Calculated properties

We ran DFT-PBEsol on tetragonal CrMoO6 [P4/mmm, No. 123] and found that its near-Fermi-level density of states (DOS, window half-width ≈ 0.2 eV) is 0.473 states/eV per atom and its spin polarization ratio near the Fermi energy is -16.92 %.

When monoclinic Bi2SbGaTe6 [Cm, No. 8] (-1.5% biaxial strain in the (100) plane) is calculated with r²SCAN+rVV10 (remark: doubtful), the near-Fermi-level density of states (DOS, window half-width ≈ 0.2 eV) is 0.132 states/eV per atom.

We ran DFT-PBEsol on monoclinic ZrNb3 [P2/m, No. 10] and found that its near-Fermi-level density of states (DOS, window half-width ≈ 0.2 eV) is 1.522 states/eV per atom and its average Fermi velocity is 3.518 10⁵ m/s.

When Co2B (I4/mcm) is measured, the ordered moment is 0.81 μB (single crystal, for Co, magnetometry). When tetragonal dicobalt boride (Co2B) [I4/mcm, No. 140] is calculated with DFT-PBE, the near-Fermi-level density of states (DOS, window half-width ≈ 0.2 eV) is 1.030 states/eV per atom, the spin polarization ratio near the Fermi energy is -49.45 % and the maximum local spin moment is 1.044 μ_B.

When orthorhombic Nb3MoN4 [Pmm2, No. 25] is calculated with WC, the near-Fermi-level density of states (DOS, window half-width ≈ 0.2 eV) is 0.279 states/eV per atom.

In experiments on CrN (Fm-3m), the ordered moment is 2.4 μB (for Cr, in the orthorhombic phase below the Néel point, by neutron diffraction). When rock-salt chromium(III) nitride [Fm-3m, No. 225] is calculated with DFT-PBE (remark: not the ground state), the near-Fermi-level density of states (DOS, window half-width ≈ 0.2 eV) is 0.813 states/eV per atom, the average Fermi velocity is 2.229 10⁵ m/s, the spin polarization ratio near the Fermi energy is 78.38 % and the maximum local spin moment is 2.923 μ_B.

When orthorhombic Ag5CuIn2 [Pmm2, No. 25] (+5.4% shear strain between [100] and [001]) is calculated with DFT-PBE, the near-Fermi-level density of states (DOS, window half-width ≈ 0.2 eV) is 0.338 states/eV per atom, the E_strain is 4.110 meV per atom and the shearing stress (τ) is 1.239 GPa.

We ran DFT (LDA) on trigonal SnSi3 [P3m1, No. 156] (on the lattice of GeSi3) and found that its near-Fermi-level density of states (DOS, window half-width ≈ 0.2 eV) is 0.115 states/eV per atom.

When ZrSi [Cmmm] (on the lattice of TiSi) is calculated with DFT (LDA), the near-Fermi-level density of states (DOS, window half-width ≈ 0.2 eV) is 0.328 states/eV per atom, the average Fermi velocity is 7.952 10⁵ m/s, the GH is 110.9 GPa, the Hill-averaged Young's modulus is 295.0 GPa, the isotropic Poisson ratio (VRH) is 0.330 and the vL (polycrystal) is 7.801 km s⁻¹.

We ran rSCAN on cubic tellurium (Te) [Pm-3m, No. 221] and found that its near-Fermi-level density of states (DOS, window half-width ≈ 0.2 eV) is 0.561 states/eV per atom and its average Fermi velocity is 15.67 10⁵ m/s.

We ran PBE+D3(BJ) on monoclinic ReWS4 [Pm, No. 6] and found that its near-Fermi-level density of states (DOS, window half-width ≈ 0.2 eV) is 0.450 states/eV per atom.

We ran r²SCAN+rVV10 on tetragonal CdZnO2 [P4/mmm, No. 123] (at 1 GPa) and found that its near-Fermi-level density of states (DOS, window half-width ≈ 0.2 eV) is 0.068 states/eV per atom.

We ran DFT (LDA) on monoclinic Pd3Ni3GeSi2 [Pm, No. 6] and found that its near-Fermi-level density of states (DOS, window half-width ≈ 0.2 eV) is 0.249 states/eV per atom.

When Cr3Si-type Mo3Pt is calculated with WC, the near-Fermi-level density of states (DOS, window half-width ≈ 0.2 eV) is 1.012 states/eV per atom.

When Mg2In3As3 [P4mm] is calculated with DFT (LDA) (remark: doubtful), the near-Fermi-level density of states (DOS, window half-width ≈ 0.2 eV) is 0.363 states/eV per atom.

We ran DFT (LDA) on WMoCuAl5 [P4/mmm] (+1.6% biaxial strain in the (001) plane) (remark: doubtful) and found that its near-Fermi-level density of states (DOS, window half-width ≈ 0.2 eV) is 0.126 states/eV per atom.

When orthorhombic HfTaNbN3 [Imm2, No. 44] (at 4 GPa) is calculated with optB88-vdW, the near-Fermi-level density of states (DOS, window half-width ≈ 0.2 eV) is 0.330 states/eV per atom.

When tetragonal Ti2AuCu [P4mm, No. 99] is calculated with WC, the near-Fermi-level density of states (DOS, window half-width ≈ 0.2 eV) is 0.554 states/eV per atom and the average Fermi velocity is 3.915 10⁵ m/s.

Experimentally, NaNiO2 (monoclinic Jahn-Teller distorted layered structure, C2/m) has an ordered moment of 1 μB (powder, for Ni, neutron diffraction). When hexagonal sodium nickel dioxide (NaNiO2) [P6_3/mmc, No. 194] is calculated with DFT-PBE, the near-Fermi-level density of states (DOS, window half-width ≈ 0.2 eV) is 0.930 states/eV per atom, the maximum local spin moment is 0.000 μ_B and the spin polarization ratio near the Fermi energy is 94.18 %.

We ran DFT-PBEsol on tetragonal RbSr3AsSe2 [P4/mmm, No. 123] (-2% biaxial strain in the (001) plane) and found that its near-Fermi-level density of states (DOS, window half-width ≈ 0.2 eV) is 0.241 states/eV per atom, its E_strain is 8.059 meV per atom and its mean in-plane stress (negative in compression) is -1.703 GPa.

When rhombohedral SrFe2TiO6 [R32, No. 155] (on the lattice of SrAl2TiO6) is calculated with DFT-PBEsol, the near-Fermi-level density of states (DOS, window half-width ≈ 0.2 eV) is 0.441 states/eV per atom, the spin polarization ratio near the Fermi energy is -70.06 % and the maximum local spin moment is 2.515 μ_B.

When hexagonal Pt2Bi3 [P6_3/mmc, No. 194] is calculated with DFT-PBEsol, the near-Fermi-level density of states (DOS, window half-width ≈ 0.2 eV) is 0.480 states/eV per atom.

We ran DFT-PBEsol on monoclinic GaInAsSb [C2/m, No. 12] and found that its near-Fermi-level density of states (DOS, window half-width ≈ 0.2 eV) is 0.378 states/eV per atom.

We ran DFT-PBEsol on tetragonal CuAgIn5Sn [P4mm, No. 99] (at 0.5 GPa) (remark: doubtful) and found that its near-Fermi-level density of states (DOS, window half-width ≈ 0.2 eV) is 0.345 states/eV per atom.

When WC-type tantalum(III) nitride (-0.5% biaxial strain in the (0001) plane) is calculated with DFT-PBEsol, the near-Fermi-level density of states (DOS, window half-width ≈ 0.2 eV) is 0.035 states/eV per atom, the E_strain is 1.407 meV per atom and the mean in-plane stress (negative in compression) is -4.242 GPa.

When tetragonal LaIrIn5 [P4/mmm, No. 123] (+1.6% biaxial strain in the (001) plane) is calculated with DFT-PBE, the near-Fermi-level density of states (DOS, window half-width ≈ 0.2 eV) is 0.339 states/eV per atom, the E_strain is 4.792 meV per atom and the mean in-plane stress (negative in compression) is 1.887 GPa.

When hexagonal In2Ga [P-62m, No. 189] is calculated with DFT-PBE, the near-Fermi-level density of states (DOS, window half-width ≈ 0.2 eV) is 0.500 states/eV per atom.

We ran DFT-r2SCAN on orthorhombic AuTe2I [Pmma, No. 51] (+1.2% biaxial strain in the (001) plane) (remark: doubtful) and found that its near-Fermi-level density of states (DOS, window half-width ≈ 0.2 eV) is 0.107 states/eV per atom.

We ran DFT-PBE on monoclinic Pt2Pd2GeSi3 [Pm, No. 6] (-2% biaxial strain in the (001) plane) and found that its near-Fermi-level density of states (DOS, window half-width ≈ 0.2 eV) is 0.267 states/eV per atom, its E_strain is 8.939 meV per atom and its mean in-plane stress (negative in compression) is -4.608 GPa.

We ran DFT-r2SCAN on CaPd2Ge2 [I4/mmm] and found that its near-Fermi-level density of states (DOS, window half-width ≈ 0.2 eV) is 0.516 states/eV per atom.

We ran DFT-PBE on tetragonal WGeSi [I4mm, No. 107] (+1.5% biaxial strain in the (001) plane, other dimensions held) and found that its near-Fermi-level density of states (DOS, window half-width ≈ 0.2 eV) is 0.174 states/eV per atom, its average Fermi velocity is 4.556 10⁵ m/s, its E_strain is 9.421 meV per atom and its mean in-plane stress (negative in compression) is 6.638 GPa.

We ran DFT-PBE on NbRuB [P-62m] (-3% uniaxial strain along [11-20]) and found that its near-Fermi-level density of states (DOS, window half-width ≈ 0.2 eV) is 0.622 states/eV per atom and its uniaxial stress (tension positive) is -10.60 GPa.